Calculated properties

formula	space group	system	method	remark	result	measured
Li2RhAl	F-43m	+3.6% uniaxial strain along [110]	DFT (PBE)	-	D(E) averaged from about 0.2 eV below to about 0.2 eV above E_F 0.340 states/eV per atom; Fermi-surface average of v_F 7.552 10⁵ m/s	-
ordered Ge0.25Si0.75O2	Immm	at 8 GPa	DFT (r2SCAN)	-	minimum optical phonon frequency ω_min at the Γ point (imaginary modes negative) 205.0 1/cm	-
GeSi2N4	Pm	+1.5% biaxial strain in the (100) plane	DFT (PBE)	-	maximum first-shell Ge–neighbour separation r_max 1.877 angstrom; out-of-plane strain normal to (100) -1.133 %	-
Cu2O	Pn-3m	+1.5% uniaxial strain along [001]	rigid-ion Morse (force field)	without LO-TO splitting	top zone-centre optical mode 716 1/cm	unstrained Cu2O (cuprite, Pn-3m): highest zone-centre phonon = 605 cm⁻¹ (single crystal, infrared reflectance with Kramers-Kronig transformation)
CuO2	Fd-3m	-	WC	doubtful: the run may have ended in a false, metastable or unconverged electronic or spin state	total magnetic moment per atom 0.00 μ_B/atom	-
CoNiSi4	C2/m	-	DFT (PBE)	-	unit-cell parameter a 12.64 angstrom; unit-cell parameter b 3.811 angstrom; lattice constant c 6.609 angstrom; theoretical density 4.872 g/cm^3; average nearest-neighbor distance ⟨d_NN⟩ 2.318 angstrom; conventional-cell β 100.1 degrees	-
ordered RuSn0.25Si0.75	R3	-	MACE-MPA-0 (machine-learned potential)	-	minimum optical phonon frequency ω_min at the Γ point (imaginary modes negative) 117.6 1/cm	-
Cs2AuAgCl6	Fm-3m	-	DFT (PBEsol)	-	mean atomic volume 26.2 Å³/atom	volume = 28.53 Å³/atom (diffraction)